Calculated properties

formula  symmetry  case  expt.  functional  remark  volume [Å³ per atom]
InAs  Cmcm  -  InAs (F-43m): volume 27.79 Å³/atom (diffraction)  MACE-MPA-0 (machine-learned potential)  doubtful  24.5
KLaTi2O6  Amm2  at 8 GPa  -  GGA-PBEsol  -  11.3
Pd2GeSi  Pmc2_1, no. 26  -  -  GGA-PBE  -  15.8
alpha-tellurium(IV) oxide  P4_12_12, no. 92  -  volume 14.66 Å³/atom (diffraction)  GGA-PBEsol  -  14.4
Pb2SbVO6  Amm2, no. 38  -  -  GGA-PBEsol  -  12.9
HfSnO4  Cmmm, no. 65  -  -  GGA-PBE  -  12.7
GaAl2Sb3  P3m1, no. 156  ε_[0001] = +2.4%, uniaxial  -  PET-OMAD-S (machine-learned potential)  -  29.4
niobium(IV) oxide  I4_1/amd, no. 141  under biaxial strain of -1.5% in the (001) plane  unstrained NbO2 (I41/a): volume 11.59 Å³/atom (diffraction)  RPBE  -  12.0
SiCO4  C2221  -1.2% uniaxial strain along [001]  -  MACE-MPA-0 (machine-learned potential)  -  10.5
Rb2KAsF6  Fm-3m, no. 225  -  -  r²SCAN  -  18.7
NbRuO4  Cmmm, no. 65  under biaxial strain of -0.5% in the (010) plane  -  r²SCAN  -  11.1
Ga2B3N3As2  Cm  -  -  PET-MAD-S 1.6 (machine-learned potential)  -  11.0
anatase HfO2  I41/amd  -  HfO2 (P21/c): volume 11.53 Å³/atom (diffraction)  MACE-MPA-0+D3(BJ) (machine-learned potential)  -  14.1
rutile-type iridium(IV) oxide  -  -  volume 10.68 Å³/atom (diffraction)  GGA-PBE  -  11.0
B20 manganese silicide  P2_13, no. 198  -  volume 11.84 Å³/atom (diffraction)  PET-OMat-S (machine-learned potential)  -  11.6
TaWCN  Pmm2, no. 25  -  -  rVV10  -  11.0
PtNiSi2  Pmc21  -2.25% biaxial strain in the (001) plane  -  r²SCAN  -  13.1
Ag2Ge2O3  R-3m  at 6 GPa  -  GGA-PBEsol  -  13.4
zinc-blende carborundum  -  at a pressure of 4 GPa  SiC (F-43m) at ambient pressure: volume 10.35 Å³/atom (diffraction)  r²SCAN  -  10.2
InGaP2  Pmn2_1, no. 31  -  -  PET-OMat-S (machine-learned potential)  -  23.5
RbNaNiF4  I4mm, no. 107  -  -  GGA-PBEsol  -  15.0
B2AlP2As  P3m1, no. 156  ε_[0001] = -1.2%, uniaxial  -  TPSS  -  15.2
Ti3Nb3Al2C4  P3m1  -  -  GGA-PBE  -  13.2
In2Ga2AlP5  Cm  +1% biaxial strain in the (010) plane  -  GFN1-xTB (tight binding)  -  23.7